{"compound": "Nb2O2F3", "space_group": "C2/c", "system": "+2% biaxial strain in the (001) plane", "method": "PBE", "remark": "doubtful", "density of states within about 0.4 eV of the Fermi level [states/eV per atom]": 0.396}
{"compound": "CNTi₂", "space_group": "R3̄m", "method": "LDA", "density of states within about 0.2 eV of the Fermi level [states/eV per atom]": 0.329}
{"compound": "NbO₈Sc₂Ta", "space_group": "P2", "system": "-2.25% uniaxial strain along [001]", "method": "PBE", "volume [Å³ per atom]": 11.8}
{"compound": "B2 MgPd", "system": "+1% uniaxial strain along [001]", "method": "PBEsol", "remark": "without LO-TO splitting", "top optical phonon [cm⁻¹]": 252}
{"compound": "ZrVCSi", "space_group": "R3m", "method": "PBEsol", "volume [Å³ per atom]": 13.5}
{"compound": "Ba2TiNbO6", "space_group": "P4/mmm", "method": "SevenNet-0 (machine-learned potential)", "lowest optical phonon at the zone centre (negative if imaginary) [cm⁻¹]": -121.3}
{"compound": "Br₂Ni₂OS", "space_group": "Pmm2", "system": "at 1.5 GPa", "method": "LDA", "net moment [μB per atom]": 0.07}
{"compound": "C₂GePbRe₆", "space_group": "P4/mmm", "method": "PBEsol", "calculated band gap [eV]": 0.00}
{"compound": "spinel Ni₃O₄", "system": "+3% biaxial strain in the (001) plane", "method": "PBE+U", "density of states within about 0.4 eV of the Fermi level [states/eV per atom]": 0.583, "energy relative to the unstrained cell [meV/atom]": -19.38, "mean in-plane stress, positive in tension [GPa]": 3.486}
{"compound": "α-SnSe", "space_group": "Pnma", "system": "+2.25% uniaxial strain along [010]", "method": "LDA", "mean electron mass [electron masses]": 0.16}
{"compound": "As₂B₃GaN₂", "space_group": "Pmm2", "method": "optB86b-vdW", "remark": "doubtful: the gap is so narrow that the bands may be inverted", "hole mass (harmonic mean over directions) [m_e]": 0.309}
{"compound": "ordered WSe₁.₂₅Te₀.₇₅", "space_group": "P3m1", "method": "rev-vdW-DF2", "density [g/cm³]": 9.300, "mean distance to the nearest neighbour [Å]": 2.623, "lattice constant a [Å]": 3.383, "lattice constant c [Å]": 27.25, "mean distance from the W site to its 6 nearest neighbours [Å]": 2.633}
{"compound": "NbO₆Sr₂Ti", "space_group": "P4/mmm", "system": "at 3 GPa", "method": "PBEsol", "lattice constant a [Å]": 5.565, "lattice constant c [Å]": 3.948, "density [g/cm³]": 5.596, "mean distance to the nearest neighbour [Å]": 2.127, "mean distance from the Nb site to its 6 nearest neighbours [Å]": 1.977}
{"compound": "BaAl2HfO6", "space_group": "Imm2", "method": "PW91", "remark": "doubtful: it includes the strain energy of another functional's geometry", "energy of formation [eV per atom]": -3.07}
{"compound": "Na₃O₄V", "space_group": "I4̄2m", "system": "+0.8% biaxial strain in the (001) plane", "method": "PBEsol", "lattice constant a [Å]": 5.039, "lattice constant c [Å]": 9.405, "density [g/cm³]": 2.558, "mean distance to the nearest neighbour [Å]": 1.941, "shortest distance from V to its first shell of neighbours [Å]": 1.722, "longest distance from V to its first shell of neighbours [Å]": 1.722, "expt.": "unstrained Na3O4V (cubic): density 2.722 g/cm³"}
{"compound": "CdLi₂P₂Zn", "space_group": "R3m", "method": "PBE+D3", "mean electron mass [electron masses]": 0.09}
{"compound": "As₂Ga₅N₄Sb", "space_group": "P3m1", "method": "TPSS", "density of states within about 0.4 eV of the Fermi level [states/eV per atom]": 0.152}
{"compound": "B₃Ru₇", "space_group": "P6₃mc", "system": "+2% biaxial strain in the (10-10) plane", "method": "TPSS", "density of states within about 0.4 eV of the Fermi level [states/eV per atom]": 0.900}
{"compound": "I₆Na₂Pd", "space_group": "I4/mmm", "method": "BLYP", "remark": "doubtful: it includes the strain energy of another functional's geometry", "energy of formation [eV per atom]": -0.55}
{"compound": "Se₈Sn₃Zr", "space_group": "R3̄m", "method": "PBEsol", "bulk modulus [GPa]": 32}
{"compound": "AlCo", "space_group": "P2₁3", "method": "SCAN", "density of states within about 0.2 eV of the Fermi level [states/eV per atom]": 0.765, "spin polarisation near the Fermi level [%]": -18.47, "largest spin moment on one atom [μB]": 0.576}
{"compound": "GeMg₃O₄", "space_group": "Cm", "system": "at 3 GPa", "method": "rev-vdW-DF2", "volume [Å³ per atom]": 10.6}
{"compound": "H₆MgTl₂Zn", "space_group": "Fm3̄m", "system": "+1.6% biaxial strain in the (110) plane", "method": "LDA", "remark": "doubtful", "hole mass (harmonic mean over directions) [m_e]": 0.671}
{"compound": "AsIPbSr", "space_group": "R3m", "method": "r²SCANh", "calculated band gap [eV]": 1.99}
{"compound": "AlGa₂N₃", "space_group": "P3m1", "system": "+2.4% uniaxial strain along [0001]", "method": "PBEsol", "mean transverse strain [%]": -0.379}
{"compound": "O₃SiZn", "space_group": "Pnma", "method": "PBEsol", "lowest optical phonon at the zone centre (negative if imaginary) [cm⁻¹]": 138.1, "mean electronic relative permittivity": 4.070, "long-wavelength refractive index (mean over directions)": 2.017, "expt.": "O3SiZn (amorphous): refractive index 1.65 (at 589 nm)"}
{"compound": "CHf₂N", "space_group": "C2/m", "method": "LDA", "density of states within about 0.2 eV of the Fermi level [states/eV per atom]": 0.221}
{"compound": "Ba₂HfO₆Pb", "space_group": "P4/mmm", "system": "-2.4% uniaxial strain along [001]", "method": "RPBE", "calculated smallest direct gap [eV]": 1.251}
{"compound": "C₄Ge₄Hf₃Si₅", "space_group": "P3m1", "system": "at 5 GPa", "method": "PBEsol", "volume [Å³ per atom]": 16.2}
{"compound": "VIrSn", "space_group": "P21/c", "method": "PBE", "lattice constant a [Å]": 4.460, "lattice constant b [Å]": 8.130, "lattice constant c [Å]": 5.496, "β of the conventional cell [°]": 90.20}
{"compound": "Ag₂CuPb", "space_group": "Pmn2₁", "method": "PBEsol", "energy of formation [eV per atom]": 0.14}
{"compound": "SiO2", "space_group": "Cc", "system": "-1.2% uniaxial strain along [010]", "method": "PBEsol", "volume [Å³ per atom]": 15.3, "expt.": "unstrained SiO2 (Cc): volume 14.65 Å³/atom (diffraction)"}